Q: What does DFT-r2SCAN give for NiMo (#63)?
A: The electric field gradient Vzz at Mo is 4.87 ×10²¹ V/m², the molybdenum electric field gradient (EFG) asymmetry parameter is 0.21, the modulus of the molybdenum nuclear quadrupole coupling e²Qq/h is 2.59 MHz, the Mo NQR frequency ν_NQR (highest line) is 0.771 MHz, the electric field gradient Vzz at Ni is -0.63 ×10²¹ V/m² and the nickel electric field gradient (EFG) asymmetry parameter is 0.44.

Q: What does DFT-r2SCAN give for Zr4Pd2N (Fd-3m)?
A: The calculated energy gap is 0.00 eV.

Q: What does DFT-r2SCAN give for Cr2PdBaO8 (#147)?
A: The net magnetization is 0.17 μ_B/atom.

Q: What does r2SCAN with spin–orbit coupling give for C11H11N3O2 (#2)?
A: The SOC-induced valence-band spin splitting is 0.00 meV, the linear-in-k valence-band spin-splitting parameter is 0.00 eV Å, the SOC-induced conduction-band spin splitting is 0.00 meV and the spin-splitting coefficient αCB is 0.00 eV Å.

Task: estimate the DFT-r2SCAN result for SrRh2(P2O7)2 (P-1).
Answer: electron density-of-states effective mass 2.4 m_e, NC (300 K) 9.5e+19 cm^-3, energy separation between the two lowest conduction bands 0.36 eV, effective mass of holes 3.1 m_e, density of states effective mass of holes 5.2 m_e and VB effective density of states at 300 K 3e+20 cm^-3

Task: estimate the DFT-r2SCAN result for Ag3Pd3IrO8 (C2/m).
Answer: number of 4d electrons per silver atom in filled states 9.8, occupied Ag 4d band center relative to the Fermi level -2.97 eV, number of 4d electrons per palladium atom in filled states 8.3, occupied Pd 4d band center relative to the Fermi level -3.06 eV, number of 5d electrons per iridium atom in filled states 6.5 and occupied Ir 5d band center relative to the Fermi level -4.01 eV

Q: What does DFT-r2SCAN give for CuNb3N (#63)?
A: The reflectance at 450 nm is 53 %, the reflectance at 550 nm is 56 %, the reflectance at 633 nm is 57 % and the reflectance at 650 nm is 57 %.

Q: What does DFT-r2SCAN give for Cu2Sb-type manganese aluminum germanide?
A: The average volume per atom is 14.8 Å³/atom.
When MnAlGe (P4/nmm) is measured, the volume is 15.15 Å³/atom (diffraction).

Q: What does r2SCAN+U give for CoSrTeO6 (#5)?
A: The B/G is 2.09, the longitudinal sound velocity vL is 5.90 km s⁻¹, the sound velocity vT (shear mode) is 3.19 km s⁻¹, the average sound velocity is 3.56 km s⁻¹, the Debye temperature (ΘD) is 448 K and the minimum lattice contribution to the thermal conductivity is 1.2 W/m·K.

Task: estimate the DFT-r2SCAN result for Pt12Ni3V (#123).
Answer: average volume per atom 14.4 Å³/atom

Q: What does r2SCAN with spin–orbit coupling give for CdRa2B6O12 (#148)?
A: The SOC-induced valence-band spin splitting is 0.00 meV, the linear-in-k valence-band spin-splitting parameter is 0.00 eV Å, the SOC-induced conduction-band spin splitting is 0.00 meV and the spin-splitting coefficient αCB is 0.00 eV Å.

Task: estimate the DFT-r2SCAN result for ScMg4S5 (#139).
Answer: mean Bader charge on magnesium atoms 1.71 e, mean Bader charge on scandium atoms 1.64 e and mean Bader charge on sulfur atoms -1.70 e

Task: estimate the r2SCAN+rVV10 shifted to the HSE06 gap result for Cd2PCl (I-42d).
Answer: ordinary refractive index at 589 nm 2.68 and refractive index at 589 nm for light polarized along c 2.78

Q: What does DFT-r2SCAN give for SnPuCuS3 (#11)?
A: The local magnetic moment on Pu is 4.74 Bohr magnetons.

Q: What does DFT-r2SCAN give for Zn6PtMg2 (#12)?
A: The D(EF) is 0.26 per eV per atom.

Task: estimate the r2SCAN+U result for IrCuTeO6 (#15).
Answer: number of 5p electrons per tellurium atom in filled states 1.3, occupied Te 5p band center relative to the Fermi level -7.00 eV, number of 2p electrons per oxygen atom in filled states 4.9 and occupied O 2p band center relative to the Fermi level -4.40 eV

Q: What does r2SCAN+rVV10 give for FeFrTe2 (#71)?
A: The shortest Fe–Te bond length is 2.55 Å and the shortest Fr–Te bond length is 3.75 Å.

Task: estimate the DFT-r2SCAN result for Ag4Ba2SbAs3 (#115).
Answer: imaginary part of the dielectric constant due to interband transitions at 0.5 eV 37, imaginary part of the dielectric constant due to interband transitions at 0.75 eV 18, imaginary part of the dielectric constant due to interband transitions at 1 eV 9.8, imaginary part of the dielectric constant due to interband transitions at 1.25 eV 6.5, imaginary part of the dielectric constant due to interband transitions at 1.5 eV 4.6 and imaginary part of the dielectric constant due to interband transitions at 2 eV 5.1

Q: What does DFT-r2SCAN give for Ag6Si2O7 (C2/m)?
A: The formation energy from the elements is -1.28 eV per atom.

Q: What does r2SCAN+U give for Sr2MnTiO5 (Ima2)?
A: The elastic stiffness constant C44 is 63.6 GPa, the elastic stiffness constant C55 is 63.1 GPa and the elastic stiffness constant C66 is 67.6 GPa.

Task: estimate the r2SCAN+U result for ThCr2NaO8 (#119).
Answer: Bader volume averaged over Na sites 8.0 Å^3, Bader volume averaged over Cr sites 7.3 Å^3, Bader volume averaged over Th sites 17.2 Å^3 and Bader volume averaged over O sites 15.8 Å^3

Q: What does r2SCAN+U give for VPuF6 (#12)?
A: The shortest V–F bond length is 1.94 Å and the shortest Pu–F bond length is 2.28 Å.

Task: estimate the r2SCAN+rVV10 result for ScCdKBr6 (#163).
Answer: mean Bader charge on potassium atoms 0.86 e, mean Bader charge on cadmium atoms 1.11 e, mean Bader charge on scandium atoms 1.94 e and mean Bader charge on bromine atoms -0.65 e

Task: estimate the r2SCAN+rVV10 result for PtY5Sb2 (#62).
Answer: number of 4d electrons per yttrium atom in filled states 2.1, occupied Y 4d band center relative to the Fermi level -2.17 eV, number of 5d electrons per platinum atom in filled states 8.8, occupied Pt 5d band center relative to the Fermi level -3.89 eV, number of 5s electrons per antimony atom in filled states 1.5 and occupied Sb 5s band center relative to the Fermi level -9.95 eV

Q: What does r2SCAN+rVV10 give for HoNd2Tl3S6 (#12) (remark: 4f levels left out)?
A: The energy above the convex hull is 4 meV per atom, the calculated density is 6.48 g/cm3 and the heat of formation with spin-orbit effects included is -1.662 eV per atom.

Task: estimate the r2SCAN+rVV10 result for SnSb2F8 (#12).
Answer: band gap pressure coefficient -9.0 meV/GPa, calculated slope of Eg versus the natural logarithm of volume 0.16 eV, calculated V(∂Eg^dir/∂V) 0.16 eV and incompressibility K 18.3 GPa

Q: What does r2SCAN+rVV10 shifted to the HSE06 gap give for HfTb2Tl2S6 (#12)?
A: The static refractive index n(0) is 2.53, the ε∞ is 6.40, the refractive index at a wavelength of 589 nm is 2.73, the long-wavelength refractive-index anisotropy is 0.051, the Δn(589 nm) is 0.088 and the absorption threshold for vertical transitions at α = 1 μm⁻¹ is 2.97 eV.

Q: What does DFT-r2SCAN give for LaPtGa2Al (Imm2)?
A: The bulk modulus is 98 GPa.

Task: estimate the r2SCAN+rVV10 result for C3H4N6O (#14).
Answer: elastic stiffness constant C46 0.2 GPa

Q: What does r2SCAN+rVV10 give for Ga2CaSb2 (#166)?
A: The number of 4s electrons per gallium atom in filled states is 1.1, the occupied Ga 4s band center relative to the Fermi level is -7.38 eV, the number of 4p electrons per gallium atom in filled states is 2.0, the number of 5s electrons per antimony atom in filled states is 1.5, the occupied Sb 5s band center relative to the Fermi level is -10.08 eV and the number of 5p electrons per antimony atom in filled states is 3.9.

Q: What does DFT-r2SCAN give for Ga3Co4Sc2 (#64)?
A: The mean Bader charge on scandium atoms is 1.54 e, the mean Bader charge on cobalt atoms is -0.58 e and the mean Bader charge on gallium atoms is -0.25 e.

Task: estimate the DFT-HSE06 result for Ni3MgCa4Si8O24 (#5).
Answer: calculated energy gap 6.04 eV